PtSnTe3S [P3m1]; r²SCAN+D3(BJ); density of states N(E) averaged over approximately E_F ± 0.2 eV 0.344 states/eV per atom
TiAl2 [Cmmm], -3% biaxial strain in the (100) plane; r²SCAN+D3(BJ)-ATM; computed band gap 0.00 eV
Ca2SbN3 [C2/c]; r2SCAN; computed band gap 1.71 eV
BaSr3Cd2Sb4 [Cm]; r2SCAN; m_h* (harmonic average over directions) 0.259 m_e; highest Γ-point phonon frequency of the simulation cell 144.6 cm^-1; alloy formation enthalpy from the Cmc21 parent compounds Ba2CdSb2 and Sr2CdSb2 16.08 meV/atom
Hf2N2Se [Immm]; r²SCAN+D3(BJ) (remark: without LO-TO splitting); highest-frequency Γ mode without LO–TO splitting 687 cm^-1
MgCu2Te2 [R-3m]; HSE12s; computed band gap 1.57 eV
Mg2Zn3Se2Te3 [R3m]; HSE06; computed band gap 1.86 eV
Hf4CN3 [Amm2]; HSE06; formation energy from the elements -1.07 eV/atom
LiCuHfBr6 [R3], strained +2.25% in shear between [1-100] and [0001]; DD-PBE0; computed band gap 4.02 eV
AgSn [P21/m]; AM05; density of states N(E) averaged over approximately E_F ± 0.2 eV 0.361 states/eV per atom; average v_F 9.562 10⁵ m/s
TaWMo2C4 [Pmm2]; r²SCAN-L; density of states N(E) averaged over approximately E_F ± 0.2 eV 0.397 states/eV per atom
In2ZnSnN4 [Pm]; r2SCAN; atomic volume 14.6 Å3/atom
ZrRuAl2 [F-43m]; PBEsol; formation energy from the elements -0.51 eV/atom
rock salt strontium oxide, strained +1.2% in shear between [001] and [110]; N12 (remark: without LO-TO splitting); highest-frequency Γ mode without LO–TO splitting 201 cm^-1 [lab value: unstrained SrO (Fm-3m): highest zone-centre phonon = 224 cm⁻¹]
Al3P2As [Imm2], -1.6% isotropic strain within the (001) plane; r2SCAN; lattice constant a 3.856 Å; b-axis length 11.56 Å; c-axis length 5.621 Å; density 2.887 g/cm³; average nearest-neighbor distance ⟨d_NN⟩ 2.370 Å; minimum distance from Al to its nearest neighbors 2.359 Å
BaPbSn2F8 [Imm2]; PBEsol; average bond length from Pb to its 8 closest atoms 2.577 Å